HfInB (space group P-6m2) by r2SCAN+rVV10 => volume 16.4 Å³/atom
Cd23PtSe24 (space group C2/m, No. 12) by HSE => volume 23.7 Å³/atom
Sr2GeO4 (space group Fd-3m, No. 227) by r²SCAN => volume 14.9 Å³/atom
D019 WCo3 (space group P63/mmc) by r²SCAN => volume 11.5 Å³/atom; vs observed: volume = 11.69 Å³/atom (diffraction)
CeCoGa (space group C2/m, No. 12) by GGA-PBEsol => volume 17.6 Å³/atom
ordered Mg1.4Zn0.6NiO3 (space group Imm2, No. 44) by HSE => volume 9.3 Å³/atom
Sr4Sb6O19 (space group I23, No. 197) by r²SCAN => volume 14.2 Å³/atom
NaCa15Y31GeO64 (space group Cm, No. 8) by r²SCAN => volume 15.7 Å³/atom
orthorhombic CaHfO3 (space group Pnma) by r2SCAN+rVV10 => volume 12.6 Å³/atom
Zr7C6 (space group C2/m, No. 12) by r²SCAN => volume 14.2 Å³/atom
ordered K0.5Na1.5Pb2TeSe2 (space group R-3m, No. 166) by r2SCAN+rVV10 => volume 30.1 Å³/atom
tolovkite (IrSbS) (space group P2_13, No. 198) by r2SCAN+rVV10 => volume 18.5 Å³/atom; vs observed: IrSbS (Pca21): volume = 18.23 Å³/atom (diffraction)
Mg4Ti3N6 (space group R-3m, No. 166) by r²SCAN => volume 10.6 Å³/atom
CsC4Bi2Se (space group P2/m, No. 10) by r2SCAN+rVV10 => volume 23.4 Å³/atom
KPt2 (space group P6/mmm, No. 191) by r2SCAN+rVV10 => volume 25.8 Å³/atom
Pt2AgHg2 (space group I4/mmm, No. 139) by GGA-PBEsol => volume 17.5 Å³/atom
Na3TaO4 (space group Pnma, No. 62) by r2SCAN+rVV10 => volume 13.1 Å³/atom
Rb2MgSb4O12 (space group R-3, No. 148) by r2SCAN+rVV10 => volume 13.9 Å³/atom
ordered In0.5Ga0.5N (space group P-42_1m, No. 113) by r²SCAN => volume 13.3 Å³/atom
BaFe(SO4)2 (space group P-1, No. 2) by r2SCAN+U => volume 13.7 Å³/atom
Mn2FeRh4Sb (space group I4/mmm, No. 139) by r²SCAN => volume 14.7 Å³/atom
FeCo3Al2 (space group P4/mmm, No. 123) by r²SCAN => volume 11.4 Å³/atom
Bi16Te23 (space group C2/m, No. 12) by r2SCAN+rVV10 => volume 43.6 Å³/atom
MgGa2S4 (space group Pnma) by r2SCAN+rVV10 => volume 19.4 Å³/atom; vs observed: MgGa2S4 (C2/c): volume = 20.81 Å³/atom (diffraction)